Task: estimate the PET-OMat-S (machine-learned potential) result for ZnIrLa (P-6m2).
Answer: lowest optical phonon at the zone centre (negative if imaginary) 63.54 cm⁻¹

Q: What does hybrid DFT (HSE06) give for Y2AgAuTe (Amm2)?
A: The volume is 26.7 Å³ per atom.

Task: estimate the PET-OMAD-S (machine-learned potential) result for fluorite-type Sn2Pt (Fm-3m).
Answer: bulk modulus 93 GPa

Q: What does hybrid DFT (HSE06) give for MgCd4S4Se (R3m) ((11-20) in-plane biaxial strain of +1.6%)?
A: The calculated band gap is 1.69 eV.

Task: estimate the DFT (r2SCAN) result for Hf3NbCN3 (Immm) (on the lattice of Hf3ZrCN3).
Answer: resistivity at 300 K 36.3 μΩ cm

Task: estimate the evGW@r2SCAN result for Be3Zn3Se5Te (P3m1).
Answer: calculated band gap 3.49 eV

Q: What does DFT (PBEsol) give for ZnAu2Pt (P4mm)?
A: The bulk modulus is 182 GPa.

Task: estimate the vdW-DF2 result for Rb5TlC2O6F2 (Pm).
Answer: calculated band gap 3.39 eV

Task: estimate the DFT (LDA) result for L10 MnIr (P4/mmm).
Answer: net moment 0.00 μB per atom

Q: What does PET-OMat-S (machine-learned potential) give for SrP (P-6m2)?
A: The mean lattice thermal conductivity at 300 K is 3.289 W/(m K), the lattice thermal conductivity across the c axis at 300 K is 3.424 W/(m K), the lattice thermal conductivity along the c axis at 300 K is 3.020 W/(m K) and the mean lattice thermal conductivity at 300 K with a single isotope of each element is 3.300 W/(m K).

Task: estimate the r2SCAN+rVV10 result for Sn2Pb2SeTe3 (R3m) (remark: doubtful).
Answer: hole mass (harmonic mean over directions) 0.072 m_e

Q: What does MACE-MPA-0 (machine-learned potential) give for Mg2PN3 (Cmc21) (+1% strain along the [001] axis, no transverse cell relaxation)?
A: The energy relative to the unstrained cell is 0.736 meV/atom and the uniaxial stress, positive in tension is 2.150 GPa.

Task: estimate the hybrid DFT (HSE06) result for AgPdSn2 (P4/mmm).
Answer: energy of formation -0.20 eV per atom

Task: estimate the DFT (r2SCAN) result for Sr3AsIBr2 (P4/mmm).
Answer: calculated smallest direct gap 1.635 eV

Q: What does DFT (LDA) give for Hf3Se (Cmcm)?
A: The density of states within about 0.2 eV of the Fermi level is 0.622 states/eV per atom.

Q: What does PET-OMAD-S (machine-learned potential) give for Ag2SrS2 (I41/amd)?
A: The shear modulus (Hill average) is 15.51 GPa, the Young's modulus (Hill average) is 41.35 GPa, the elastic constant C11 is 68.06 GPa, the elastic constant C12 is 12.38 GPa, the elastic constant C13 is 28.61 GPa and the elastic constant C33 is 119.6 GPa.

Q: What does PET-OMAD-S+D3(BJ) (machine-learned potential) give for TiZrHfS6 (Cm) (under uniaxial strain of -1.2% in the [010] direction)?
A: The lowest optical phonon at the zone centre (negative if imaginary) is 62.13 cm⁻¹.

Task: estimate the PET-MAD-S 1.6 (machine-learned potential) result for Ga2SbBi (I-42d).
Answer: mean lattice thermal conductivity at 300 K 14.73 W/(m K), lattice thermal conductivity across the c axis at 300 K 14.88 W/(m K), lattice thermal conductivity along the c axis at 300 K 14.44 W/(m K) and mean lattice thermal conductivity at 300 K with a single isotope of each element 14.88 W/(m K)

Task: estimate the LAK result for La4N3 (Pm-3m).
Answer: volume 21.7 Å³ per atom

Q: What does DFT (PBEsol) give for MgSc2CSn (P4/mmm)?
A: The density of states within about 0.4 eV of the Fermi level is 0.200 states/eV per atom.

Q: What does DSH give for Sr4P2ClBr (P2/m)?
A: The calculated smallest direct gap is 2.880 eV.

Task: estimate the DFT (PBEsol) result for TiN (Pm-3m).
Answer: volume 11.4 Å³ per atom
In the lab, TiN (Fm-3m) shows a volume of 9.51 Å³/atom (diffraction).

Task: estimate the PET-OMat-S (machine-learned potential) result for ScLaO3 (P21/m) (remark: without LO-TO splitting).
Answer: top optical phonon 597 cm⁻¹

Task: estimate the DFT (PBEsol) result for BaRh2GeAs (I4mm) (+1.5% biaxial strain in the (001) plane).
Answer: density of states within about 0.2 eV of the Fermi level 0.519 states/eV per atom, energy relative to the unstrained cell 4.543 meV/atom and mean in-plane stress, positive in tension 2.272 GPa